DFT results

Compound, Space group, Case, Functional, Result, experiment
tetragonal Hf2FeIn, "P4/mmm, tetragonal", -, PBEsol+SOC, magnetic moment per atom 0.2 μB/atom, -
hexagonal Ti4InPbN2, "P-6m2, hexagonal", -, GGA-PBEsol, volume per atom 15 Å³/atom, -
tetragonal Mg3RuAu2, "P4/mmm, tetragonal", -, GGA-PBEsol, bulk modulus B0 106 GPa, -
Th3P4-type La3Te4, -, "+2% uniaxial deformation along [110], cell otherwise fixed", r²SCAN, DOS within ~0.4 eV of EF 0.820 states/eV per atom; strain energy 3.162 meV per atom; uniaxial stress (tension positive) 1.397 GPa, -
monoclinic C5H5NO3S, "P21/c, monoclinic", P = 4 GPa, PET-OMat-S+D3(BJ) (machine-learned potential), volume per atom 8 Å³/atom, "C5H5NO3S (P21/c) at ambient pressure: volume 10.26 Å³/atom (298 K, diffraction)"
rhombohedral Bi8Te3, "R-3m, rhombohedral", P = 2 GPa, GGA-PBEsol, volume per atom 33 Å³/atom, -
orthorhombic Li2MgI4, "Cmmm, orthorhombic", -, LDA, calculated smallest direct gap 3.375 eV, -
tetragonal LiCd2GaS4, "I-4, tetragonal", "(001) plane strained biaxially by +4.5%, remaining dimensions unchanged", GLLB-SC, average electron effective mass 0.24 m_e, -